Computed values

Calculations on an ultrathin sheet of gallium telluride (bilayer, one layer rotated by 180°, Te directly above Te) with HSE06@PBE yield a computed electronic band gap of 1.70 eV.

Calculations on an ultrathin sheet of iron(II) iodide with HSEsol yield a computed electronic band gap of 0.00 eV.

Calculations on Ga<sub>2</sub>In<sub>2</sub>SSe<sub>3</sub> [P3m1, trigonal] with r2SCAN+D3(BJ) yield a computed electronic band gap of 0.85 eV.

Calculations on SiGeTeS<sub>3</sub> [P1, triclinic] (1/1 superlattice) with HSE06 yield a computed electronic band gap of 2.17 eV.

When Si (Fd-3m) is measured, the band gap is 1.17 eV (indirect). Calculations on diamond cubic silicon [Fd-3m, cubic] with AM05 yield a computed electronic band gap of 0.52 eV.

When YNbO4 (monoclinic fergusonite, C2/c) is measured, the band gap is 4.55 eV (powder, UV-vis diffuse reflectance). With PBE, we obtain for yttrium niobate [P2<sub>1</sub>, monoclinic] a computed electronic band gap of 2.94 eV.

Measurements on Cd0.5Zn0.5S0.5Se0.5 (wurtzite, P63mc) find a band gap of 2.43 eV (film, 300 K, optical transmission). Calculations on ZnCdSeS [P-4m2, tetragonal] (4/4 superlattice) with PBE yield a computed electronic band gap of 0.89 eV.

With PBE+D3(BJ), we obtain for an ultrathin sheet of titanium diselenide (bilayer, 180° twist, Se above subsurface Se) a computed electronic band gap of 0.00 eV.

With MS2, we obtain for aluminum vanadate [P6<sub>3</sub>mc, hexagonal] a computed electronic band gap of 3.57 eV.

Calculations on the scandium gallium aluminum oxide Sc<sub>2</sub>GaAlO<sub>6</sub> [R3, rhombohedral] with revPBE yield a computed electronic band gap of 4.60 eV.

With HSE06@PBE, we obtain for the lithium silver tantalum oxide LiAgTa<sub>2</sub>O<sub>6</sub> [R32, rhombohedral] (1/1 superlattice) a computed electronic band gap of 3.94 eV.

Calculations on an ultrathin sheet of molybdenum disulfide (2L, θ = 180°, S atop Mo) with HSE03 yield a computed electronic band gap of 1.64 eV.

With LDA (VWN), we obtain for an ultrathin sheet of Cr<sub>2</sub>S<sub>2</sub>Se (2L, θ = 180°, S atop Cr) a computed electronic band gap of 0.00 eV.

Calculations on HCdOCl [P6<sub>3</sub>mc, hexagonal] with PBE yield a computed electronic band gap of 2.59 eV.

Calculations on an ultrathin sheet of MoSeTe (2L, θ = 180°, Te atop Mo) with PBE+D3(BJ) yield a computed electronic band gap of 0.74 eV.

With LDA, we obtain for the strontium lanthanum germanide SrLaGe<sub>4</sub> [P6/mmm, hexagonal] (2/2 superlattice) a computed electronic band gap of 0.00 eV.

Calculations on InGaSbBi [P3m1, trigonal] (3/3 superlattice) with PBE+D3 yield a computed electronic band gap of 0.00 eV.

In experiments on GaN (P63mc), the band gap is 3.45 eV (hexagonal). With LDA, we obtain for wurtzite gallium nitride [P6<sub>3</sub>mc, hexagonal] a computed electronic band gap of 1.80 eV.

Calculations on a sheet of Bi2Te2Se (two layers, parallel, Te over Bi) with HSE06 yield a computed electronic band gap of 0.97 eV.

With PBE, we obtain for Al<sub>2</sub>In<sub>2</sub>ScYN<sub>6</sub> [P3m1, trigonal] (2/2 superlattice) (remark: doubtful: the cell may not be fully relaxed) a computed electronic band gap of 1.36 eV.

Calculations on GaBP2O8 [P-4] (1 + 1 superlattice) with HSE06@PBE yield a computed electronic band gap of 7.45 eV.

With HSE06@PBE, we obtain for CdMgSeS [I2<sub>1</sub>2<sub>1</sub>2<sub>1</sub>, orthorhombic] (1/1 superlattice) a computed electronic band gap of 2.71 eV.

As measured, Au (Fm-3m) has a band gap of 0 eV (a metal, no gap). With r2SCAN+rVV10, we obtain for Au [Fm-3m] a computed electronic band gap of 0.00 eV.

Calculations on Ta<sub>2</sub>CN [P-62m, hexagonal] (1/1 superlattice) with PBEsol yield a computed electronic band gap of 0.00 eV.